First-principles data

| crystal | space group | theory | remark | result | expt. |
|---|---|---|---|---|---|
| V2O(PO4) | I41/amd | r2SCAN+rVV10 | - | maximum magnetic moment on an individual atom 1.90 Bohr magnetons; magnetization 0.65 T; modulus of the electron spin polarization P(EF) 100 %; energy gain of the FM state over the most stable alternative spin configuration 4 meV per magnetic atom | V2O(PO4) (C2/c): ordered moment 1.2 μB (single crystal, for V, 4 K, single-crystal neutron diffraction); VP0.5O2.5 (alloy, C2/c): saturation moment per atom 0.0675 μB (2 K, magnetisation) |
| CsFeI3 (cesium iron iodide) | P6_3/mmc | r2SCAN+rVV10 | - | maximum magnetic moment on an individual atom 3.53 Bohr magnetons; magnetization 0.00 T | - |
| Sr2FeTiO6 (strontium iron titanium oxide) | R-3m | r2SCAN+U | - | maximum magnetic moment on an individual atom 3.95 Bohr magnetons; magnetization 0.40 T; energy gain of the FM state over the most stable alternative spin configuration 19 meV per magnetic atom | - |
| Fe(OH)Cl | Cmc21 | r²SCAN | - | maximum magnetic moment on an individual atom 3.37 Bohr magnetons; magnetization 0.00 T; energy gain of the FM state over the most stable alternative spin configuration -1 meV per magnetic atom | - |
| KCuCrF6 (potassium copper chromium fluoride) | P4mm | r2SCAN+U | - | maximum magnetic moment on an individual atom 2.34 Bohr magnetons; magnetization 0.00 T; energy gain of the FM state over the most stable alternative spin configuration -46 meV per magnetic atom | - |
| CoCrCl4 (cobalt chromium chloride) | Fdd2 | r2SCAN+U | - | maximum magnetic moment on an individual atom 3.44 Bohr magnetons; magnetization 0.09 T; energy gain of the FM state over the most stable alternative spin configuration -20.9 meV per magnetic atom | - |
| FeF4 | I4/mmm | r2SCAN+U | - | maximum magnetic moment on an individual atom 3.17 Bohr magnetons; magnetization 0.00 T; energy gain of the FM state over the most stable alternative spin configuration -31.1 meV per magnetic atom | - |
| MgMn2N2 (magnesium manganese nitride) | C2/m | r²SCAN | - | maximum magnetic moment on an individual atom 2.94 Bohr magnetons; magnetization 0.00 T; modulus of the electron spin polarization P(EF) 0.0 % | - |
| intermetallic Ta3MnFe2 | P-3m1 | PBE | - | maximum magnetic moment on an individual atom 1.09 Bohr magnetons; magnetization 0.24 T; modulus of the electron spin polarization P(EF) 68 %; energy gain of the FM state over the most stable alternative spin configuration 13 meV per magnetic atom | - |
| MnMoSCl3 | C2/c | r2SCAN+U | - | maximum magnetic moment on an individual atom 4.43 Bohr magnetons; magnetization 0.00 T; energy gain of the FM state over the most stable alternative spin configuration -188.8 meV per magnetic atom | - |
| CaSm3C (calcium samarium carbide) | R3m | r²SCAN | 4f moments left out; the magnetic order is undecided | maximum magnetic moment on an individual atom 0.24 Bohr magnetons; magnetization 0.08 T; modulus of the electron spin polarization P(EF) 16 % | - |
| MnO | P-43m | r2SCAN+U | - | maximum magnetic moment on an individual atom 4.10 Bohr magnetons; magnetization 0.87 T; energy gain of the FM state over the most stable alternative spin configuration -395 meV per magnetic atom | MnO (Fm-3m): ordered moment 5 μB (for Mn, neutron diffraction) |